Simulation summary

Calculations on Mg2PI [R3m, rhombohedral] (keeping the Mg2PBr lattice) with PBE0@PBE yield a calculated smallest direct gap of 2.891 eV.

Calculations on InGaAlP3 (indium gallium aluminum phosphide) [Imm2, orthorhombic] ((001) plane strained biaxially by +3%, remaining dimensions unchanged) with PBEsol yield a mean distance to the nearest neighbour of 2.447 Å, a shortest distance from Ga to its first shell of neighbours of 2.424 Å and a longest distance from Ga to its first shell of neighbours of 2.435 Å.

With PBEsol, we obtain for LaInN2 (lanthanum indium nitride) [P4/mmm, tetragonal] (at 12 gigapascals) a density of states within about 0.2 eV of the Fermi level of 0.280 states/eV per atom.

With LAK, we obtain for ordered K0.5Li0.5TaO3 [R32, rhombohedral] a calculated smallest direct gap of 3.189 eV.

Calculations on ordered Ga0.8Al0.2As [I-4m2, tetragonal] with GFN1-xTB (tight binding) yield an elastic Debye temperature of 283.5 K.

With LDA, we obtain for Sn2SiGeO8 [Cmmm] a calculated smallest direct gap of 1.169 eV.

With HSE06, we obtain for B1 lithium chloride (uniaxially strained by +2% along [111]) a calculated smallest direct gap of 7.508 eV. Experiment gives unstrained LiCl (NaCl structure, Fm-3m) a band gap of 9.4 eV.

With PBEsol, we obtain for palladium(II) selenide [P6_3/mmc, hexagonal] a density of 8.632 g/cm³, a mean distance to the nearest neighbour of 2.618 Å, a lattice constant a of 3.821 Å, a lattice constant c of 5.642 Å and a shortest distance from Pd to another atom of 2.618 Å. Experimentally, PdSe (P42/m) has a density of 7.8 g/cm³.

With PBE, we obtain for PbFeO3 (lead iron oxide) [Pm-3m, cubic] a magnetic moment of 0.69 μB/atom.

With revPBE, we obtain for ordered Sn0.5Ge0.5 [P6_3/mmc, hexagonal] a density of states within about 0.2 eV of the Fermi level of 0.518 states/eV per atom and a mean Fermi velocity of 9.780 10⁵ m/s.

Calculations on hcp hafnium with r2SCAN yield a lattice constant a of 3.195 Å, a lattice constant c of 5.030 Å, a density of 13.33 g/cm³, a mean distance to the nearest neighbour of 3.119 Å and a shortest distance from Hf to another atom of 3.119 Å. Experiment gives Hf (P63/mmc) a = 3.195, c = 5.051 Å (α, hcp) and a density of 13.2 g/cm³ (293 K).

With PET-OMat-S (machine-learned potential), we obtain for a sheet of Zr2P2ClBr (-1% biaxial strain in its plane) an energy relative to the unstrained cell of 0.949 meV/atom and a mean in-plane stress, positive in tension of -0.695 N/m.

With PET-OMat-S+D3(BJ) (machine-learned potential), we obtain for MoSeTe [P6_3mc, hexagonal] a volume of 21.8 Å³/atom.

With PBEsol, we obtain for BaAlSiH [P3m1, trigonal] a volume of 20.5 Å³/atom.

Calculations on Hf3Zr2C4N [Cm, monoclinic] (biaxially strained by -1% in the (100) plane) with PBE yield a density of states within about 0.2 eV of the Fermi level of 0.157 states/eV per atom.

With PBE, we obtain for MgMnSe2 (magnesium manganese selenide) [Cm, monoclinic] (biaxially strained by +1% in the (001) plane) a volume of 26.6 Å³/atom.

Calculations on ordered PbS0.5Se0.25Te0.25 [Cmmm, orthorhombic] (uniaxially strained by +1% along [010]) with PBEsol yield a volume of 28.6 Å³/atom.

With r2SCAN+rVV10, we obtain for CrZrCN [R3m, rhombohedral] (biaxially strained by -0.5% in the (0001) plane) (remark: not the ground state; doubtful) a volume of 10.8 Å³/atom.

Calculations on ordered LiTa0.5Nb0.5O3 [R-3, rhombohedral] (biaxially strained by +2.4% in the (0001) plane) with PBEsol yield a strain normal to the (0001) plane of -1.675 %.

Calculations on LiSnN [P63mc] with HSE06@PBE yield a calculated smallest direct gap of 2.324 eV.

With PBEsol, we obtain for Sc2InN3 (scandium indium nitride) [P-3m1, trigonal] (biaxially strained by -1.2% in the (0001) plane) a calculated smallest direct gap of 1.968 eV.

With PBE, we obtain for Sc3AlO6 [Cm] (+1.6% uniaxial strain along [010]) (remark: doubtful) a hole mass (harmonic mean over directions) of 1.380 m_e.

Calculations on MnCo intermetallic [P4/mmm, tetragonal] ((110) plane strained biaxially by -3%, remaining dimensions unchanged) with WC (remark: doubtful: it includes the strain energy of another functional's geometry) yield an energy relative to the unstrained cell of 48.30 meV/atom.

With HSE06@PBE, we obtain for 2H-SnS2 [P-3m1] (+2.25% shear strain between [11-20] and [0001]) a calculated smallest direct gap of 2.584 eV. In experiments on unstrained SnS2 (CdI2 type (C6), P-3m1), the smallest direct gap is 2.88 eV (direct transition, optical absorption).

With PBE, we obtain for a sheet of Hg2SnBr6 (mercury tin bromide) a formation energy of -0.66 eV/atom.

With PBEsol, we obtain for SnSi2O6 [C2, monoclinic] (remark: doubtful) a hole mass (harmonic mean over directions) of 3.024 m_e.

Calculations on TiReTe4 [P-6m2] (at 3 GPa) with rVV10 (remark: doubtful) yield a density of states at the Fermi level of 0.769 states/eV per atom.

With PBEsol, we obtain for ordered In0.75Ga0.25As0.5Sb0.5 [R3m, rhombohedral] (uniaxially strained by +1% along [11-20]) a calculated band gap of 0.00 eV.

With PBEsol, we obtain for Na2LiTlF6 [Fm-3m] a volume of 13.8 Å³/atom.

With r2SCAN, we obtain for Ga2Al3BN6 [P3m1, trigonal] a hole mass (harmonic mean over directions) of 0.776 m_e.

With PBEsol, we obtain for Ba2SrSn3O9 [Cmmm] a formation energy of -2.33 eV/atom.

With MACE-MPA-0 (machine-learned potential), we obtain for Ge2N2O [Cmc2_1, orthorhombic] (biaxially strained by +2.4% in the (100) plane) a volume of 14.7 Å³/atom. In the lab, unstrained Ge2N2O (Cmc21) shows a volume of 13.68 Å³/atom (diffraction).